DFT results

Within PBE, SnSi5Ge5C (Pm) is found to have a volume of 20.9 Å³/atom.
Within PBEsol, ordered SrZr0.5Ti0.5O3(100) (I4/m) (t_film = 5.6 Å) is found to have an ionization energy of 5.44 eV.
The (10-10) surface of HfZr (R-3m) (3.6 Å film) was studied in PBE, where its work function equals 3.26 eV.
Within vdW-DF2, CoNiAl2(001) (P2_1) (t_film = 9.1 Å) is found to have a density of states within about 0.2 eV of the Fermi level of 0.609 states/eV per atom.
The (10-10) surface of wurtzite AlP (P63mc) (6.7 Å film) was studied in r2SCAN, where its mean distance to the nearest neighbour equals 2.294 Å, its distance between the film's outermost nuclei equals 4.821 Å and its shortest distance between two atoms equals 2.251 Å.
A two-dimensional crystal of ordered MoS0.5Se1.5 (P2/m) (1 layer thick) was studied in PBE+D3(BJ) (remark: doubtful), where its ionization energy equals 5.26 eV.
Within revTPSS, ordered W0.5Mo0.5O2 (Cmmm) (remark: doubtful: it includes the strain energy of another functional's geometry) is found to have a formation energy of -1.80 eV/atom.
The (10-10) surface of wurtzite CdS (P63mc) (14.3 Å film) was studied in r2SCAN, where its surface energy equals 0.42 J/m2.
Within rev-vdW-DF2, P_{Se} (next to 3 W) in ordered W0.5Mo0.5SeTe (P3m1) (12.5% P substitution) is found to have a lattice constant a of 3.425 Å, a lattice constant c of 13.33 Å, a mean distance from the doped site to its 3 nearest neighbours of 2.415 Å and a change in volume per atom of -1.077 %.
Within r2SCAN, YCN(010) (C2/m) (t_film = 5.6 Å) is found to have an electron affinity of 2.13 eV.
Within r2SCAN, a (110) thin film of ordered Ga0.5Al0.5N (≈8-Å-thick layer, film plane {100} in the underlying cubic frame) is found to have an ionization energy of 4.44 eV.
Ti_{As} in PbAs2O6 (P-31m) (1 out of 6) was studied in r2SCAN, where its substitution energy equals -4.26 eV.
L12-ordered Fe3Pt(111) (t_film = 8.5 Å) was studied in PBE, where its work function equals 4.61 eV.
Within LDA, a sheet of 1T-HfSe2 (P-3m1) (2 layers) is found to have an electron affinity of 5.25 eV.
Within PW91, Si_{Ga} in GaBP2 (P3m1) (1 out of 9) (remark: doubtful: it includes the strain energy of another functional's geometry) is found to have a substitution energy of 0.58 eV.
Within PBEsol, the (11-20) surface of B4N3P (P3m1) (5.4 Å film) is found to have a surface energy of -0.16 J/m2.
Within PBEsol, In substituting for Si in β-MoSi2 (P6222) (1 in 18) is found to have a substitution energy of 2.08 eV.
PtPdSi2(010) (Pmc2_1) (t_film = 6.0 Å) was studied in SevenNet-0 (machine-learned potential), where its surface energy equals 1.34 J/m2.
Within LDA, the (11-20) surface of IrCo (R-3m) (7.8 Å film) is found to have a calculated band gap of 0.00 eV.
Within revPBE, RhPd (P4/mmm) is found to have a density of states within about 0.2 eV of the Fermi level of 1.746 states/eV per atom and a mean Fermi velocity of 3.590 10⁵ m/s.
Neutral v_{V} in Nb2VN3 (P-6m2) (24-atom cell, chemical potentials of the pure elements) was studied in PBE, where its formation energy equals 4.02 eV.
Within r2SCAN, Sn_{W} in HfWN2 (P-6m2) (1 out of 9) is found to have a density of states within about 0.4 eV of the Fermi level of 0.156 states/eV per atom.
ordered GeS0.5Se0.5 (Pmc2_1) was studied in GLLB-SC, where its calculated smallest direct gap equals 1.791 eV. In experiments on GeS0.5Se0.5 (alloy, Pnma), the smallest direct gap is 1.38 eV (polarised absorption and photoreflectance).
The (110) surface of Mo (Im-3m) (11.0 Å film) was studied in PBEsol (remark: doubtful: it includes the strain energy of another functional's geometry), where its surface energy equals 3.19 J/m2. Experimentally, Mo (Im-3m) has a mean surface energy of 1.96 J/m² (solid-vapor, at the melting point).
Within revPBE+D3(BJ), neutral V_{Si} (site 7 of 9) in ordered Si2.25Ge0.75N4 (P1) (calculated in a cell of 28 atoms) (remark: doubtful: the moment doesn't fit the electron count, so bands are partly filled on this k-mesh) is found to have a net spin moment of the cell of 3.609 μB and a largest spin moment on one atom of 0.593 μB.
Within r2SCAN, neutral V_{Ca} (next to 2 C, 6 Ca and 12 Si) in Ca2Si3C (R32) (24-atom cell, chemical potentials of the pure elements) (remark: doubtful: it includes the strain energy of another functional's geometry) is found to have a formation energy of 2.44 eV.
Within r2SCAN, AlB5O (C2/m) is found to have a formation energy of -0.57 eV/atom.
Within PBEsol, In3P2Sb(100) (I-4m2) (t_film = 8.6 Å) is found to have a mean distance to the nearest neighbour of 2.576 Å, a distance between the film's outermost nuclei of 7.146 Å and a shortest distance between two atoms of 2.508 Å.
A vanadium-for-Ta substitution in a sheet of TaSe2 (tantalum diselenide) (1 out of 12) was studied in r2SCAN, where its work function equals 4.82 eV.
A two-dimensional crystal of 1T-PtSSe (1 layer thick) was studied in LDA, where its formation energy equals -0.38 eV/atom.
ordered BiSbS0.5Te2.5 (C2/m) was studied in PBE+D3(BJ), where its volume equals 31.1 Å³/atom.
A two-dimensional crystal of Sb3GaSe2Te4 (Cm) (2-layer slab) was studied in PBE+D3(BJ) (remark: doubtful), where its electron affinity equals 4.50 eV.